At the HSE06 hybrid DFT level, the (11-20) surface of anti-CdCl2-type Y2C (10.7 Å thick) shows a vacuum work function of 2.73 eV. In experiments on Y2C (R-3m), the work function is 2.9 eV (polycrystal, photoelectron spectroscopy).

According to r²SCAN+SOC, a neutral Ta self-interstitial in trigonal Ti3Ta4NbC4 (space group P3m1, No. 156) (48-atom simulation cell, with respect to the elemental phases) has a defect formation enthalpy ΔH_f of 4.46 eV.